formula	symmetry	method	result	measured
copper niobium sulfide (CuNbS3)	C2/m, no. 12	r²SCAN+rVV10	E_exf 20.6 meV Å⁻²	-
AsTe	P21/m	vdW-DF-cx	theoretical band gap 0.00 eV	-
cesium actinium tin oxide (CsAcSnO4)	I4mm, no. 107	r²SCANh	theoretical minimum direct band gap 4.25 eV; density ρ 7.79 g/cm3; signed distance to the hull of all other phases (positive above) 119 meV per atom	-
As1 Ca3 Cl3	Pm-3m, no. 221	r²SCAN+rVV10	enthalpy of formation -2.36 eV/atom	-
lithium fluoride (LiF)	Pm-3n, no. 223	HSE06	volume 12.3 Å^3/atom	LiF (Fm-3m): volume = 8.17 Å³/atom (diffraction)
TiAuB	Cmcm	r²SCAN	volume 12.6 Å^3/atom	-
Gd2Ir3Ga intermetallic	R-3m, no. 166	r²SCAN	theoretical band gap 0.00 eV	-
Cl6 Si1 Tl2	Fm-3m, no. 225	r²SCAN	total magnetic moment per atom 0.00 μB per atom	-